Simulation summary

- Ag7Ni2 [No. 69]: PET-OMat-S (machine-learned potential) (remark: without LO-TO splitting) highest Γ-point phonon frequency 178 cm-1
- Fe3PtPdNi7 [No. 47]: r2SCAN (remark: doubtful: it includes the strain energy of another functional's geometry) formation energy -0.11 eV atom⁻¹
- CmPt2 [No. 227]: rVV10 density of electronic states g(E) within roughly 0.2 eV on either side of the Fermi level 0.482 states/eV per atom, electron spin polarization in an energy window around EF -0.92 %, largest single-site spin moment (m_max) 6.712 μB
- Mn3Si [Fm-3m], -0.5% biaxial strain in the (001) plane: MVS density of electronic states g(E) within roughly 0.2 eV on either side of the Fermi level 0.700 states/eV per atom, average electron speed at the Fermi level 1.786 10⁵ m/s, electron spin polarization in an energy window around EF 49.68 %, largest single-site spin moment (m_max) 2.579 μB; vs measured: unstrained Mn3Si (D0_3, Fm-3m): ordered moment = 0.19 μB (for Mn, 4.2 K, B/D sites)
- YScC3N6 [Cm]: PBEsol calculated minimum direct band gap 2.233 eV
- Ba2AlO3Br [No. 129]: MS1 electron band mass 0.53 mₑ
- Mg2GeSe4 [No. 227]: SevenNet-0 (machine-learned potential) VRH shear modulus G 17.21 GPa, VRH Young's modulus 47.17 GPa, elastic stiffness constant C11 78.49 GPa, elastic stiffness constant C12 51.64 GPa, elastic stiffness constant C44 20.33 GPa, Poisson's ratio from the Hill-averaged bulk and shear moduli 0.370
- RuNi3 [No. 221]: PBEsol average volume per atom 11.1 Å³/atom
- ordered Hf0.75Ti0.25RhGe [No. 6]: r²SCAN+SOC (remark: doubtful: it includes the strain energy of another functional's geometry) formation energy -0.90 eV atom⁻¹
- Li8SnSiO8 [Amm2]: PBEsol average volume per atom 9.8 Å³/atom
- ordered SrAgP0.5Sb0.5 [No. 187], at 1 GPa: HSE12 (remark: doubtful) calculated minimum direct band gap 0.524 eV
- zircon-type hafnium silicate, -0.5% biaxial strain in the (001) plane: PBEsol average volume per atom 10.7 Å³/atom; vs measured: unstrained HfSiO4 (I41/amd): volume = 10.73 Å³/atom (diffraction)
- TiSe2 (titanium diselenide) [No. 166]: r²SCAN+rVV10 average volume per atom 22.8 Å³/atom; vs measured: TiSe2 (P-3m1): volume = 21.80 Å³/atom (diffraction)
- ordered Ba0.25Sr0.75S [No. 123]: PBEsol Debye temperature derived from elastic moduli 308.5 K
- EuLi4P3 [No. 123]: PBEsol magnetic moment per atom 0.81 Bohr magnetons per atom
- MgHg2Pb2Se5 [No. 119]: PET-OMAD-S (machine-learned potential) minimum optical phonon frequency ω_min at the Γ point (imaginary modes negative) -28.88 cm-1